{"formula": "trigonal Hf2 Mo3 N6 W1", "sg": "P3m1", "case": "-0.8% uniaxial deformation along [0001]", "xc": "r2SCAN meta-GGA", "cell volume per atom [A^3/atom]": 10.6}
{"formula": "orthorhombic La2 O3", "sg": "Pbcn", "xc": "DFT (PBE)", "cell volume per atom [A^3/atom]": 17.5, "expt.": "La2 O3 (Ia-3): volume = 18.62 Å³/atom (diffraction)"}